- SnC2N2Te2 in P-1: DD-r²SCANH computed smallest direct gap 2.675 eV
- intermetallic TaRuAgAl in F-43m: GGA-PBEsol volume 15 Å³/atom
- Al2CoO8Se in Cmmm: MS1 largest spin moment on one atom 0.688 μB
- intermetallic Cu2InGa4 in C2/m, (100)-plane biaxial strain: +3%: r²SCAN volume 18 Å³/atom
- hexagonal WC in P-6m2, +2.4% uniaxial strain along [1-100]: HSE density of states within about 0.2 eV of the Fermi level 0.098 states/eV per atom, energy relative to the unstrained cell 12.50 meV/atom, uniaxial stress, positive in tension 16.24 GPa
- WC-type NNb, +0.75% shear, axes [1-100] and [0001]: GGA-PBEsol density of states within about 0.2 eV of the Fermi level 0.125 states/eV per atom, energy relative to the unstrained cell 0.438 meV/atom, shear stress 1.759 GPa
- Na2PbSe4Si in I-42m: r²SCAN energy of formation -0.9 eV/atom
- delafossite CuGaO2 in R-3m, +3.38% shear strain between [1-100] and [0001]: GW (G₀W₀@HSE06) computed smallest direct gap 4.155 eV; vs expt.: unstrained CuGaO2 (Pna21): band gap = 1.47 eV (powder, diffuse reflectance absorption edge)
- Ti6Zn2C (titanium zinc carbide) in Fm-3m: r²SCAN volume 15 Å³/atom
- MoMnF5 (molybdenum manganese fluoride) in C2/c: rMS-RPBEl net moment 0.3 μB/atom
- intermetallic CdGa3 in Cmmm: r²SCAN longest distance from Ga to its first shell of neighbours 3.152 Å
- Mg6Pb2SSe4Te3 in Fmm2, (001)-plane biaxial strain: -1%: HSE computed smallest direct gap 2.082 eV, energy relative to the unstrained cell 0.662 meV/atom, mean in-plane stress, positive in tension -0.338 GPa
- intermetallic TaNiGa in P-62m, (0001)-plane biaxial strain: +1%: PET-OMat-S (machine-learned potential) energy relative to the unstrained cell 1.125 meV/atom, mean in-plane stress, positive in tension 1.097 GPa
- C4Hf2SiTi in P3m1, P3m1 atomic arrangement with 40% mixed pairs: r²SCAN energy relative to the P3m1 order with 20% unlike pairs -44.35 meV/atom
- intermetallic Ni3Co4Pt3 in P3m1: HSE (remark: doubtful: it includes the strain energy of another functional's geometry) energy of formation -0.2 eV/atom
- C4H4Cl2HgN2 in C2/c: r²SCAN+D3(BJ) density 3.464 g/cm³, mean distance to the nearest neighbour 1.462 Å, lattice constant a 10.01 Å, lattice constant b 12.97 Å, lattice constant c 7.130 Å, β of the conventional cell 133.3 °
- Cd2Hg2STe3 in R3m: mBEEF (remark: doubtful: it includes the strain energy of another functional's geometry) energy of formation -0.4 eV/atom
- Al3As2GaP2 in Pm, -4.5% [010] uniaxial strain, lateral dimensions fixed: HSE06@PBE computed smallest direct gap 1.698 eV
- intermetallic V2Pd3Pt3 in Fmmm: r²SCAN net moment 0.3 μB/atom
- C6H2Br2N2O in P2_12_12_1, external pressure of 3 GPa: LDA (remark: doubtful) hole mass (harmonic mean over directions) 5.019 m_e
- K3NbO2SSe in Cmc2_1: r²SCAN volume 28 Å³/atom
- Sc2CoAlGe in C2/m: PBEsol+DMFT largest lasting moment of a d shell in the paramagnet 0.098 μB, largest instantaneous moment of a d shell 1.392 μB, mass enhancement of the quasiparticles 1.116
- langasite-type Fe3NbO14Si2Sr3, parallel spin configuration: PBEsol+U net moment 0.7 μB/atom
- H8N2Si2 in P2_1/c: DD-RSH-CAM computed smallest direct gap 5.999 eV